Simulation summary

YNi6P4 in P-6m2 / SevenNet-l3i5 (machine-learned potential) / volume 12.5 Å³ per atom
HfPt2O6 in P-31m / DFT-r2SCAN / volume 11.4 Å³ per atom
BaS3 (barium trisulfide) in P-421m, (001)-plane biaxial strain: +1.5% / MACE-MPA-0+D3(BJ) (machine-learned potential) / volume 25.7 Å³ per atom [experiment: unstrained BaS3 (P21212): volume = 24.16 Å³/atom (diffraction)]
MgGa2HfO6 in R3, -2.4% uniaxial strain parallel to [11-20] / MACE-MPA-0 (machine-learned potential) / volume 10.8 Å³ per atom
CsKH2I4 in I422 / PET-MAD-S 1.6 (machine-learned potential) / volume 38.9 Å³ per atom
Nb3C2P in P63/mmc / revTPSS / volume 12.6 Å³ per atom
SrAg2Au2 in I4/mmm / DFT-PBEsol / volume 21.9 Å³ per atom
AuAlSe2 in Pccm / r2SCAN+D3(BJ) / volume 25.4 Å³ per atom